{"formula": "Ga2Al3PBi4", "sg": "R3m", "xc": "rSCAN", "remark": "doubtful: it includes the strain energy of another functional's geometry", "E_form [eV/atom]": -0.06}
{"formula": "TeBiBr", "sg": "P3m1", "xc": "LDA", "E_form [eV/atom]": -0.60, "measured": "formation enthalpy -127.2 kJ/mol (298 K, from decomposition vapour pressure data)"}
{"formula": "KSrHgP", "sg": "F-43m", "xc": "GGA-PBEsol", "E_form [eV/atom]": -0.51}
{"formula": "Ba3ZnN2O", "sg": "P4/mmm", "xc": "GGA-PBEsol", "E_form [eV/atom]": -1.11}
{"formula": "In2Al3P3As2", "sg": "R3m", "xc": "LDA", "remark": "doubtful: it includes the strain energy of another functional's geometry", "E_form [eV/atom]": -0.39}
{"formula": "TiNb3C3", "sg": "R3m", "xc": "GGA-PBEsol", "E_form [eV/atom]": -0.65}
{"formula": "CoNiSi2", "sg": "P4mm", "xc": "SevenNet-l3i5 (machine-learned potential)", "E_form [eV/atom]": -0.50}
{"formula": "YCoZnAl2", "sg": "I4mm", "xc": "MACE-MPA-0 (machine-learned potential)", "remark": "doubtful: it relaxed to a cell whose proportions differ from the given one's by over 8%", "E_form [eV/atom]": -0.42}
{"formula": "Sr2CuAuO4", "sg": "P4/mmm", "xc": "GGA-PBEsol", "E_form [eV/atom]": -1.64}
{"formula": "CoNiB2", "sg": "Pmn21", "xc": "r²SCAN+rVV10", "E_form [eV/atom]": -0.28}
{"formula": "InSn", "sg": "P63/mmc", "xc": "GGA-PBEsol", "E_form [eV/atom]": 0.07}
{"formula": "Ce2Ru2Zn", "sg": "Immm", "xc": "HSE", "E_form [eV/atom]": -0.49}
{"formula": "monoclinic Cu2GeS3", "sg": "Cc", "xc": "MACE-MPA-0 (machine-learned potential)", "E_form [eV/atom]": -0.33, "measured": "formation enthalpy -213.7 kJ/mol, or -0.3691 eV/atom (298 K, EMF with Cu4RbCl3I2 solid electrolyte)"}
{"formula": "LaAs2", "sg": "P21/m", "xc": "MACE-MPA-0 (machine-learned potential)", "E_form [eV/atom]": -1.00}
{"formula": "ZrScV10", "sg": "C2/m", "xc": "r²SCAN+SOC", "E_form [eV/atom]": 0.18}
{"formula": "Li3Nb3Fe2OsSn3", "sg": "Imm2", "xc": "r²SCAN", "E_form [eV/atom]": -0.19}
{"formula": "HfRu2Si2", "sg": "I4/mmm", "xc": "LDA", "E_form [eV/atom]": -0.73}
{"formula": "LaSb2O4I", "sg": "P4/mmm", "xc": "HSE", "remark": "doubtful: it includes the strain energy of another functional's geometry", "E_form [eV/atom]": -1.93}
{"formula": "La2SeSCl2", "sg": "Pmn21", "xc": "optB88-vdW", "E_form [eV/atom]": -2.66}
{"formula": "LaNbO4", "sg": "Cmc21", "xc": "MACE-MPA-0 (machine-learned potential)", "E_form [eV/atom]": -3.24}
{"formula": "AsSCl", "sg": "P21/m", "xc": "r²SCAN+D4", "E_form [eV/atom]": -0.45}
{"formula": "In2CF2", "sg": "P-3m1", "xc": "RPA@r²SCAN", "E_form [eV/atom]": -0.91}
{"formula": "Sc2Zr2Au", "sg": "I4/mmm", "xc": "rev-vdW-DF2", "E_form [eV/atom]": -0.33}
{"formula": "Au2Sn", "sg": "I4/mmm", "xc": "AM05", "E_form [eV/atom]": -0.13}